Simulation summary

crystal & symmetry & system & theory & remark & result & experiment \\
\hline
K4IrO4 & I4/m & - & GGA-PBEsol & - & net magnetic moment 0.33 μB per atom & - \\
TiMg$_{2}$GeO$_{6}$ & R3 & fluorine-for-oxygen substitution ($\mathrm{F_{O}}$) (site 2 of 2), 1 in 24 & r2SCAN+D3(BJ)-ATM & - & net spin moment of the cell 1 μB; largest spin moment on one atom 0.414 μB & - \\
MgSnN$_{2}$ (magnesium tin nitride) & P$\bar{6}$m2 & oxygen-for-nitrogen substitution ($\mathrm{O_{N}}$) (next to 3 Mg and 2 Sn), 1 in 16 & GGA-PBE & - & substitution energy -3.79 eV & - \\
(11$\bar{2}$0) ordered Ga$_{0.5}$Al$_{0.5}$As$_{0.5}$Sb$_{0.5}$ surface & R3m & 6.4 Å film & GGA-PBE & - & surface energy 0.53 J/m² & - \\
LuYO$_{3}$ & P$\bar{3}$m1 & - & PET-OMAD-S (machine-learned potential) & - & volume 12.8 Å³ per atom & - \\
Cu$_{2}$Ni & - & (111) thin film, about 13 Å thick, with Pt for the outermost Cu & RPBE & - & density of states within about 0.2 eV of the Fermi level 1.006 states/eV per atom; spin polarisation near the Fermi level -58.79 %; largest spin moment on one atom 0.729 μB & - \\
CuSe (cupric selenide) & F$\bar{4}$3m & (110)-oriented surface, 3.8 Å film & PBE+D3 & - & density of states within about 0.2 eV of the Fermi level 1.064 states/eV per atom & - \\
ZrGe$_{2}$Si$_{3}$N$_{8}$ & R$\bar{3}$m & - & PET-OMat-S (machine-learned potential) & - & elastic constant C44 155.5 GPa; highest zone-centre vibration of the computed cell 854.1 cm⁻¹; energy of mixing from Ge3Si3N8 and Zr3Si3N8 in the R-3m structure 77.89 meV/atom; Poisson's ratio (Hill average) 0.196; longitudinal speed of sound in a polycrystal 9.127 km/s; transverse speed of sound in a polycrystal 5.612 km/s & - \\
(100) NiCoB$_{2}$ surface & Pmn2$_{1}$ & 7.4 Å film & DFT-LDA & doubtful: it includes the strain energy of another functional's geometry & surface energy 3.41 J/m² & - \\
ordered Hf$_{0.25}$Zr$_{0.75}$O$_{2}$ & Pmm2 & - & DFT-LDA & - & lattice constant a 3.553 Å; lattice constant b 7.106 Å; lattice constant c 5.105 Å & - \\
AlGaNAs & R3m & neutral missing nitrogen atom ($\mathrm{V_{N}}$), 28-atom cell & PBE+D3 & - & density of states within about 0.4 eV of the Fermi level 0.153 states/eV per atom & - \\
Al2MnCu & P4/mmm & (110) surface, 5.9 Å film & r²SCAN & - & net magnetic moment 0.77 μB per atom & - \\
diaspore (HAlO$_{2}$) & - & (010)-oriented surface, 7.1 Å film & WC & doubtful: it includes the strain energy of another functional's geometry & surface energy 2.12 J/m² & HAlO2 (boehmite, Cmcm): mean surface energy = 0.5 J/m² \\
(100) NbTiSr$_{2}$O$_{6}$ surface & I4/m & 8.5 Å film & SevenNet-l3i5 (machine-learned potential) & - & surface energy 1.01 J/m² & - \\
CdGeN$_{2}$ (cadmium germanium nitride) & P3m1 & carbon-for-nitrogen substitution ($\mathrm{C_{N}}$) (next to 1 Ge), 25% C & GGA-PBE & - & density of states within about 0.4 eV of the Fermi level 0.222 states/eV per atom & - \\
ordered Hf$_{0.25}$Zr$_{0.25}$Ti$_{0.5}$O$_{2}$ & Imm2 & tantalum-for-titanium substitution ($\mathrm{Ta_{Ti}}$) (site 1 of 2), 1 in 6 & GGA-PBE & - & lattice constant a 6.745 Å; lattice constant b 6.785 Å; lattice constant c 6.258 Å; mean distance from the doped site to its 6 nearest neighbours 2.007 Å; change in volume per atom 1.255 % & - \\
Pb$_{2}$RbI$_{5}$ & I4/mcm & selenium-for-iodine substitution ($\mathrm{Se_{I}}$) (4-fold site), 10% Se & GGA-PBE & - & net spin moment of the cell 1 μB; largest spin moment on one atom 0.318 μB & - \\
(100) Sr$_{2}$Cs$_{5}$Sb$_{3}$ surface & I4/mmm & 8.8 Å film & GGA-PBEsol & - & computed band gap 0.00 eV & - \\
PdNbSi & Pnma & - & GGA-PBE & - & lattice constant a 6.483 Å; lattice constant b 3.776 Å; lattice constant c 7.497 Å; density 8.231 g/cm³; mean distance to the nearest neighbour 2.519 Å; shortest distance between two atoms 2.428 Å & a = 6.43, b = 3.767, c = 7.444 Å (Guinier powder X-ray diffraction, on the paper's own axes) \\
Zr3Si3N8 & R3 & - & GGA-PBEsol & - & mean electron effective mass 1.07 electron masses & - \\
MoSi2-type FeAl2 & I4/mmm & (110) surface, 8.4 Å film & DFT-LDA & doubtful & work function 4.63 eV & - \\
CaSO4 & F-43m & (110) surface, 6.0 Å film & GGA-PBE & - & surface energy 0.18 J/m² & - \\
MnBi2Se2Te2 & R3m & - & r2SCAN+rVV10 & - & net magnetic moment 0.71 μB per atom & - \\
ordered Hf$_{0.5}$Ti$_{0.5}$TaSi$_{4}$ & Pm & neutral missing tantalum atom ($\mathrm{V_{Ta}}$) (site 1 of 2), 24-atom cell & GGA-PBEsol & - & density of states within about 0.4 eV of the Fermi level 0.260 states/eV per atom & - \\
TiZrHfCN$_{2}$ & Amm2 & - & PET-OMat-S (machine-learned potential) & - & bulk modulus 238 GPa & - \\
TiSSe & P3m1 & isolated sheet, 1 layer & PBE+D3(BJ) & doubtful & work function 5.47 eV & - \\
stannite copper cadmium germanium selenide & - & mercury-for-copper substitution ($\mathrm{Hg_{Cu}}$), 1 in 8 & GGA-PBEsol & - & lattice constant a 5.798 Å; lattice constant c 11.15 Å; mean distance from the doped site to its 4 nearest neighbours 2.643 Å; change in volume per atom 3.133 % & - \\
TiO2 & Pnma & (010) surface, 3.8 Å film & GGA-PBEsol & doubtful: it includes the strain energy of another functional's geometry & surface energy 0.37 J/m² & TiO2 (rutile, P42/mnm): mean surface energy = 2.2 J/m² (surface enthalpy) \\
(110) Mo$_{4}$W$_{3}$ surface & C2/m & 8.6 Å film & r²SCAN & doubtful: it includes the strain energy of another functional's geometry & surface energy 3.40 J/m² & - \\
NbSeSBr2 & C2/m & - & r²SCAN & - & mean electron effective mass 1.34 electron masses & - \\
GeCrTe$_{3}$ & - & isolated sheet & GGA-PBEsol & - & computed gap between filled and empty levels 0.188 eV; computed widest gap near the Fermi level 0.202 eV & - \\
In5GaTe3Se3 & Cm & sheet, 2 layers & vdW-DF-C09 & doubtful & electron affinity 4.19 eV & - \\